Calculated properties

Calculations on α-zinc diphosphide (P43212, no. 96) (-2.25% axial strain in the [001] direction) with DFT-HSE06 yield a calculated minimum direct energy gap of 2.110 eV. When unstrained ZnP2 (P43212) is measured, the smallest direct gap is 2.46 eV (at an unstated temperature).

With SCAN0, we obtain for InGa2N3 (Imm2, no. 44) (under an applied pressure of 5 GPa) a calculated minimum direct energy gap of 2.911 eV.

With TM, we obtain for SrZrAs2O8 (C2/m, no. 12) a calculated minimum direct energy gap of 3.592 eV.

With PBEsol0+SOC, we obtain for Mg2Si2PSb3 (C2) a calculated minimum direct energy gap of 1.816 eV, a Hill-averaged shear modulus GH of 25.57 GPa, an aggregate Young's modulus Y (VRH) of 66.83 GPa, a Hill-averaged Poisson ratio of 0.307, a longitudinal wave velocity of the polycrystalline aggregate of 4.864 km s⁻¹ and a transverse sound velocity vt of the polycrystalline aggregate of 2.567 km s⁻¹.

With GFN1-xTB (tight binding), we obtain for titanium dioxide(B) (C2/m, no. 12) (+1.5% axial strain in the [001] direction) a calculated minimum direct energy gap of 2.135 eV. In experiments on unstrained TiO2 (anatase, I41/amd), the smallest direct gap is 3.5 eV.

Calculations on CsK2Cl3 (P-3m1, no. 164) with DD-RSH-CAM yield a calculated minimum direct energy gap of 8.658 eV.

With PBEsol+D3(BJ), we obtain for CsSbS2 (R3m, no. 160) a calculated minimum direct energy gap of 1.048 eV.

With DFT-HSE06, we obtain for zinc-blende CdSe (F-43m) (-3% uniaxial strain along [111]) a calculated minimum direct energy gap of 1.417 eV. When unstrained CdSe (zincblende, F-43m) is measured, the band gap is 1.7 eV (300 K).

With BLYP, we obtain for Sr2ZnPBi (P21/m, no. 11) a calculated minimum direct energy gap of 0.348 eV.

With DFT-HSE06, we obtain for GaAl2NP2 (P3m1, no. 156) ((0001) plane strained biaxially by +1%, remaining dimensions unchanged) a calculated minimum direct energy gap of 0.877 eV, an energy relative to the unstrained structure of 1.857 meV atom⁻¹ and an avg. in-plane stress (+ = tension) of 2.442 GPa.

With TM, we obtain for Tl2Na2TiTe4 (C222) a calculated minimum direct energy gap of 1.570 eV.

Calculations on HgZnSSe (R3m) (-1.5% biaxial strain in the (0001) plane, other dimensions held) with DFT-HSE06 yield a calculated minimum direct energy gap of 0.669 eV.

With DFT-r2SCAN, we obtain for Sc2AlN3 (I4/mmm, no. 139) ((001) plane strained biaxially by +2%, remaining dimensions unchanged) a calculated minimum direct energy gap of 0.860 eV.

Calculations on Rb4HCl3 (Cmmm, no. 65) (under an applied pressure of 4 GPa) with M11 yield a calculated minimum direct energy gap of 9.618 eV.

With evGW@r²SCAN, we obtain for Ca4N2ClI (P-6m2, no. 187) (-2% axial strain in the [11-20] direction) a calculated minimum direct energy gap of 4.183 eV.

With SCAN, we obtain for Mg2Zn2S3Te (P3m1, no. 156) (under an applied pressure of 6 GPa) a calculated minimum direct energy gap of 0.649 eV.

With DFT-PBEsol, we obtain for 2H-YCuO2 (P63/mmc, no. 194) ((10-10) plane strained biaxially by -0.8%) a calculated minimum direct energy gap of 2.765 eV.

Calculations on Ba4SiGeO8 (Pmn21, no. 31) (under an applied pressure of 8 GPa) with DFT-PBEsol yield a calculated minimum direct energy gap of 4.918 eV.

Calculations on Y3Al2InN6 (C2/m, no. 12) (same cell size and shape as Y3Sc2InN6) with r²SCAN0 yield a calculated minimum direct energy gap of 3.351 eV.

Calculations on rock-salt CaTe (Fm-3m) (-3.6% biaxial strain in the (001) plane, other dimensions held) with GW (G0W0@PBE) yield a calculated minimum direct energy gap of 3.675 eV.

With optB86b-vdW, we obtain for 1T-HfSe2 (P-3m1) (+4.5% shear strain between [1-100] and [0001]) a calculated minimum direct energy gap of 1.312 eV. In experiments on unstrained HfSe2 (1T, P-3m1), the smallest direct gap is 2.02 eV (reflectivity).

With DFT-r2SCAN, we obtain for In2GaP3 (I-4m2, no. 119) ((001) plane strained biaxially by -0.75%) a calculated minimum direct energy gap of 1.248 eV.

With HISS, we obtain for Sn5SSe3Te (R3m, no. 160) (-0.75% axial strain in the [0001] direction) (remark: doubtful: the cells may differ in a second way, such as a distortion that only some of them made, so their differences needn't come from the stated change) a calculated minimum direct energy gap of 0.417 eV.

Calculations on Ga3AlAs2Sb2 (Pmm2, no. 25) with M06 yield a calculated minimum direct energy gap of 1.465 eV.

With DFT-HSE06, we obtain for RbCdLaF6 (P312) a calculated minimum direct energy gap of 7.152 eV.

Calculations on Pb3MgSnTe5 (R3m, no. 160) with B3LYP (remark: doubtful: this method may have relaxed the cell to another structure than the given one) yield a calculated minimum direct energy gap of 2.176 eV.

With DFT-HSE06, we obtain for LiZrRhPb (F-43m, no. 216) a calculated minimum direct energy gap of 2.228 eV.

Calculations on KHCl2 (C2/c, no. 15) with DD-RSH-CAM yield a calculated minimum direct energy gap of 9.523 eV.

With LC-ωPBE, we obtain for Hg3Se2Te (C222, no. 21) a calculated minimum direct energy gap of 3.742 eV.

Calculations on NaBiSe2 (R3m, no. 160) with M06-SX yield a calculated minimum direct energy gap of 2.096 eV.

With TPSSh, we obtain for Na2LiTaS4 (P-42m, no. 111) ([100] axis strained by +2%, remaining dimensions unchanged) a calculated minimum direct energy gap of 4.148 eV.

With DFT-HSE06, we obtain for MgHg3SeTe3 (R3m, no. 160) a calculated minimum direct energy gap of 0.203 eV.